DFT results

PET-MAD-S 1.6+D3(BJ) (machine-learned potential) gives K2HgO2 (I4/mmm) a volume per atom of 21 Å^3/atom. Experimentally, K2HgO2 (I4/mmm) has a volume of 21.47 Å³/atom (diffraction).
DFT (r2SCAN) predicts that the Li-Pt-Al compound Li₂PtAl (#216) has a volume per atom of 14 Å^3/atom. As measured, Li2PtAl (F-43m) has a volume of 13.47 Å³/atom (diffraction).
PET-OMAD-S (machine-learned potential) gives chalcopyrite AgGaTe₂ a volume per atom of 30 Å^3/atom. As measured, it has a volume of 29.51 Å³/atom (diffraction).
DFT-PBE predicts that the Ru-Ag compound Ru₃Ag (#123) has a volume per atom of 15 Å^3/atom.
DFT-PBE predicts that RuCoSi2 (P4/mmm) has a volume per atom of 12 Å^3/atom.
DFT (LDA) gives rock salt BaTe (#225) (+2% (110) biaxial strain) a volume per atom of 42 Å^3/atom. Experimentally, unstrained BaTe (Fm-3m) has a volume of 42.62 Å³/atom (diffraction).
PET-OMAD-S (machine-learned potential) predicts that half-Heusler MgAgSb (at 3 GPa) has a volume per atom of 22 Å^3/atom. In experiments on MgAgSb (I-4c2) at ambient pressure, the volume is 22.27 Å³/atom (diffraction).
PET-OMAD-S (machine-learned potential) predicts that L10 PtZn has a volume per atom of 14 Å^3/atom. In experiments on it, the volume is 14.40 Å³/atom (diffraction).
DFT-PBEsol predicts that ZrSiC2 (R3m) (at 5 GPa) has a volume per atom of 13 Å^3/atom.
DFT (r2SCAN) gives Li (#229) (+0.8% (001) biaxial strain) a volume per atom of 21 Å^3/atom. As measured, unstrained Li (Im-3m) has a volume of 21.61 Å³/atom (293 K, diffraction).
DFT (r2SCAN) gives sodium oxide (Na₂O) (#225) a volume per atom of 14 Å^3/atom. In the lab, it shows a volume of 14.25 Å³/atom (diffraction).
DFT-PBEsol gives GaAl₂AsP₂ (#156) a volume per atom of 21 Å^3/atom.
DFT (r2SCAN) gives AlTiCN (#156) a volume per atom of 11 Å^3/atom.
DFT-PBEsol gives the Li-Ag-Pb compound Li₂AgPb (#216) a volume per atom of 18 Å^3/atom. When it is measured, the volume is 18.61 Å³/atom (diffraction).
WC gives potassium fluoride (KF) (#225) (at 3 GPa) a volume per atom of 18 Å^3/atom. Measurements on KF (Fm-3m) at ambient pressure find a volume of 19.11 Å³/atom (diffraction).
SevenNet-l3i5 (machine-learned potential) gives GeSiC₂ (#160) (-3.6% (112̄0) biaxial strain) a volume per atom of 11 Å^3/atom.
optB86b-vdW predicts that the Sc-Au compound ScAu₂ (#139) has a volume per atom of 18 Å^3/atom.
DFT-PBE predicts that CaMg3O4 (Pm-3m) has a volume per atom of 11 Å^3/atom.
PET-MAD-S 1.6 (machine-learned potential) gives the Ag-Cu-In compound Ag₂CuIn (#119) a volume per atom of 17 Å^3/atom.
LAK predicts that SiGe (#51) has a volume per atom of 22 Å^3/atom.
Tersoff (force field) predicts that zinc oxide (ZnO) (+1.2% (0001) biaxial strain) has a volume per atom of 12 Å^3/atom. Measurements on unstrained ZnO (P63mc) find a volume of 11.90 Å³/atom (293 K, diffraction).
rVV10 gives bcc Na (+1% (110) biaxial strain) a volume per atom of 35 Å^3/atom. Experiment gives unstrained Na (Im-3m) a volume of 37.98 Å³/atom (78 K, diffraction).
DFT-PBEsol predicts that titanium nickel boride (TiNi₂B) (#225) has a volume per atom of 10 Å^3/atom.
CHGNet 0.3.0 (machine-learned potential) predicts that zinc telluride (ZnTe) (-0.5% (111) biaxial strain) has a volume per atom of 30 Å^3/atom. In the lab, unstrained ZnTe (F-43m) shows a volume of 28.22 Å³/atom (diffraction).
DFT-PBE predicts that L12 ScPt₃ has a volume per atom of 16 Å^3/atom. Measurements on it find a volume of 15.45 Å³/atom (diffraction).
DFT-PBEsol predicts that zinc blende ZnS (#216) (+1% (001) biaxial strain) has a volume per atom of 19 Å^3/atom. As measured, unstrained ZnS (F-43m) has a volume of 20.51 Å³/atom (diffraction).
DFT-PBEsol gives lanthanum telluride (LaTe) (#194) a volume per atom of 33 Å^3/atom. In the lab, LaTe (Fm-3m) shows a volume of 33.32 Å³/atom (diffraction).
PET-MAD-S 1.6 (machine-learned potential) gives 2H-SiC (P63mc) (at 10 GPa) a volume per atom of 10 Å^3/atom. As measured, SiC (P63mc) at ambient pressure has a volume of 10.34 Å³/atom (diffraction).
DFT (r2SCAN) predicts that rutile GeO2 (P42/mnm) has a volume per atom of 9 Å^3/atom. When it is measured, the volume is 9.20 Å³/atom (diffraction).
DFT-PBEsol predicts that rock salt KH has a volume per atom of 22 Å^3/atom. Experimentally, it has a volume of 23.15 Å³/atom (diffraction).
MACE-MPA-0 (machine-learned potential) predicts that lithium antimonide (Li₃Sb) (#225) has a volume per atom of 18 Å^3/atom. In experiments on it, the volume is 17.75 Å³/atom (diffraction).
DFT-PBEsol predicts that rock-salt LaS (Fm-3m) (+2% biaxial strain in the (001) plane) has a volume per atom of 25 Å^3/atom. In experiments on unstrained LaS (Fm-3m), the volume is 24.24 Å³/atom (diffraction).